Within PBE, Pb$_2$MgS$_2$Se (Imm2) ((100) in-plane biaxial strain of +1%) is found to have an energy relative to the unstrained cell of 1.408 meV/atom and a mean in-plane stress, positive in tension of 0.982 GPa. Within PET-MAD-S 1.6 (machine-learned potential), Al$_3$Ga$_2$Sb$_2$As$_3$ (R3m) is found to have a lowest optical phonon at the zone centre (negative if imaginary) of 39.68 cm⁻¹. Within PBEsol, Pd is found to have a lattice constant a of 3.878 Å, a density of 12.12 g/cm³ and a mean distance to the nearest neighbour of 2.742 Å. Measurements on it find a = 3.891 Å and a density of 12 g/cm³ (at STP). Al$_2$GaN$_3$ (Cm) was studied in GLLB-SC, where its mean electron effective mass equals 0.29 electron masses.